## Fe-Cu-Pd-Ni compound Fe6Cu3PdNi2 (P4/mmm), (001) in-plane biaxial strain of -2.25%
PBEsol+DMFT results
calculated band gap: 0.00 eV

## C7H10O5 (P2_1)
r2SCAN+D3(BJ) results
remark: doubtful: two programs disagree under rVV10
lattice constant b: 7.701 Å

## Cr3Si-type V3Ni, uniaxial ε_[111] = -3%, ε⊥ = 0
PET-OMAD-S (machine-learned potential) results
energy relative to the unstrained cell: 11.39 meV/atom
uniaxial stress, positive in tension: -10.18 GPa

## titanium niobium aluminum carbide (TiNbAlC) (P-6m2)
SevenNet-0 (machine-learned potential) results
bulk modulus: 146 GPa
expt.: TiNbAlC (alloy, P63/mmc): bulk modulus 183 GPa (synchrotron XRD in diamond anvil cell)